Simulation summary

1. silver metasilicate [Cmc21]: r²SCAN cell volume per atom 13.4 Å^3/atom [experiment: Ag2SiO3 (P212121): volume 13.35 Å³/atom (diffraction)]
2. Sr2ZnO2(SeO4) [P212121]: r²SCAN cell volume per atom 16.0 Å^3/atom
3. Ca4SiO2 [P2/m]: r²SCAN cell volume per atom 18.8 Å^3/atom
4. YScAl2O6 [Pmc21]: r²SCAN cell volume per atom 9.8 Å^3/atom
5. Rh2Al2Bi [P3m1]: r²SCAN+rVV10 cell volume per atom 17.5 Å^3/atom
6. Bi2Fe2O5 [Ima2]: r²SCAN+U+rVV10 cell volume per atom 14.5 Å^3/atom
7. CaMgRh2O5 [Pnnm]: r²SCAN cell volume per atom 10.7 Å^3/atom
8. VCoB [Pnma]: r²SCAN cell volume per atom 9.3 Å^3/atom
9. SrMoSiO6 [P-1]: r²SCAN cell volume per atom 15.5 Å^3/atom
10. potassium metagallate [R3]: r²SCAN cell volume per atom 17.1 Å^3/atom [experiment: KGaO2 (Pbca): volume 15.07 Å³/atom (diffraction)]
11. KTl8YTe6 [I4/m]: r²SCAN+rVV10 cell volume per atom 32.7 Å^3/atom
12. MnTiN2 [P2/c]: r²SCAN cell volume per atom 10.0 Å^3/atom
13. Au5Ge2As3 [Pnma]: r²SCAN+rVV10 cell volume per atom 20.3 Å^3/atom
14. BaMgWO5 [P-1]: r²SCAN cell volume per atom 15.6 Å^3/atom
15. Ga5Ge2Bi [Pm]: r²SCAN cell volume per atom 23.4 Å^3/atom
16. Ni2TaSi [P63mc]: r²SCAN cell volume per atom 12.3 Å^3/atom